LDA run on Ru-Co-Ga compound RuCoGa2 (P4/mmm), (110) surface plane, 4.1 Å thin film finished: mean distance to the nearest neighbour = 2.436 Å, distance between the film's outermost nuclei = 2.422 Å, shortest distance between two atoms = 2.402 Å
PBE run on matlockite-type SrFCl (P4/nmm) finished: volume = 20 Å³/atom; vs measured: volume = 19.74 Å³/atom (diffraction)
LDA run on BiSbS3 (P21/m), sheet, 3 layers finished: calculated smallest direct gap = 0.496 eV
CHGNet 0.3.0 (machine-learned potential) run on CuAu-ordered Ga2SbAs (P-4m2) finished: bulk modulus = 39 GPa
PBE0@PBE run on Ga4TeSe2S (P2/m), sheet, 1 layer finished: calculated band gap = 2.9 eV
PBEsol run on orthorhombic CsPbBr3(010) surface, 6.8 Å thin film finished: mean distance to the nearest neighbour = 2.980 Å, distance between the film's outermost nuclei = 7.108 Å, shortest distance between two atoms = 2.784 Å
PBEsol run on B20 CoGe (P213), As substituting for Ge, 1 in 16 finished: lattice constant a = 4.571 Å, mean distance from the doped site to its 13 nearest neighbours = 2.629 Å, change in volume per atom = 0.182 %
r2SCAN+D3(BJ) run on Li8BC7 (P-1), middle pair (remark: doubtful: it includes the strain energy of another functional's geometry) finished: interaction energy of the pair (negative for attraction) = -3.771 eV
HSE06 run on lead bismuth selenide (PbBi2Se4) (R-3m), free-standing 2D crystal, 2-layer-thick film finished: ionization energy = 5.9 eV
PET-OMat-S (machine-learned potential) run on Pd-Au compound PdAu (R-3m), (11-20) surface plane, 8.5 Å thin film finished: surface energy = 1.3 J/m2
r2SCAN run on indium gallium phosphide (InGaP2) (P3m1), (11-20) surface plane, 10.0 Å thin film finished: surface energy = 0.6 J/m2
PBEsol run on MgHg3S4 (P3m1) finished: density = 6.349 g/cm³, mean distance to the nearest neighbour = 2.509 Å, lattice constant a = 4.129 Å, lattice constant c = 13.37 Å, mean distance from S to its nearest neighbour = 2.502 Å
LDA run on cuprostibite (Cu2Sb), (001) surface plane, 6.1 Å thin film finished: density of states within about 0.2 eV of the Fermi level = 0.383 states/eV per atom
HSE06@PBE run on defect chalcopyrite ZnAl2Se4 finished: calculated band gap = 3.2 eV; vs measured: band gap = 3.52 eV (13 K, optical energy gap)
PBEsol run on rock-salt LuBi(001) surface (Fm-3m), 6.1 Å thin film finished: work function = 4.1 eV
LAK run on In5Ga3P4Sb4 (Pm) (remark: doubtful: it includes the strain energy of another functional's geometry) finished: energy of mixing from In2PSb and Ga2PSb in the R3m structure = 7.772 meV/atom
LDA run on Pt2AuAg (C2/m), (010) surface, 7.0 Å film (remark: doubtful: it includes the strain energy of another functional's geometry) finished: surface energy = 2.2 J/m2
PBEsol run on Pt (Fm-3m), (110) surface, 4.2 Å film finished: density of states within about 0.2 eV of the Fermi level = 2.546 states/eV per atom
PET-OMat-S (machine-learned potential) run on W3Ge2Si4(100) surface (C2/m), 16.0 Å thin film finished: surface energy = 1.8 J/m2
PBEsol run on LiCuClBr (P3m1) finished: calculated band gap = 1.3 eV
r2SCAN run on 3R-MoSe2, free-standing 2D crystal, 4-layer-thick film (remark: doubtful) finished: ionization energy = 5.0 eV
LDA run on zinc-blende GaN(110) surface (F-43m), 9.5 Å thin film finished: electron affinity = 4.4 eV; vs measured: GaN (wurtzite, P63mc): electron affinity = 4.2 eV
rev-vdW-DF2 run on Hf2Mo2SeTe7 (Pm) finished: volume = 27 Å³/atom
PBEsol run on WMoSi2 (P-3m1), (10-10) surface, 5.4 Å film finished: mean distance to the nearest neighbour = 2.467 Å, distance between the film's outermost nuclei = 4.528 Å, shortest distance between two atoms = 2.450 Å
LDA run on TiSSe (P6_3mc), free-standing 2D crystal, layer number N = 1 finished: density of states within about 0.2 eV of the Fermi level = 0.279 states/eV per atom
WC run on Cu-Sn compound CuSn4 (Ccce), (110) surface plane, 11.1 Å thin film (remark: doubtful) finished: density of states within about 0.2 eV of the Fermi level = 0.469 states/eV per atom
r2SCAN run on Al3As2Sb(11-20) surface (P3m1), 10.3 Å thin film finished: mean distance to the nearest neighbour = 2.475 Å, distance between the film's outermost nuclei = 9.260 Å, shortest distance between two atoms = 2.409 Å
PBEsol run on yttrium oxide (Y2O3) (R-3c), (0001) surface plane, 10.0 Å thin film finished: mean distance to the nearest neighbour = 2.157 Å, distance between the film's outermost nuclei = 8.561 Å, shortest distance between two atoms = 2.055 Å
r2SCAN run on cubic perovskite SrTiO3, point defect Ti_{Sr}^×, 40-atom cell, chemical potentials of the pure elements (remark: doubtful: it includes the strain energy of another functional's geometry) finished: formation energy = 4.4 eV
PBE run on SrPb2F6 (P-3m1) finished: volume = 18 Å³/atom
PBE run on molybdenum chromium germanide (MoCr2Ge6) (C222), (001) surface plane, 13.4 Å thin film (remark: doubtful) finished: mean distance to the nearest neighbour = 2.515 Å, distance between the film's outermost nuclei = 11.47 Å, shortest distance between two atoms = 2.399 Å
r2SCAN run on sodium bismuth titanium oxide (NaBiTi2O6) (R3), point defect Bi_{Ti}^× (6-fold site), 40-atom supercell finished: net spin moment of the cell = 1 μB, largest spin moment on one atom = 0.146 μB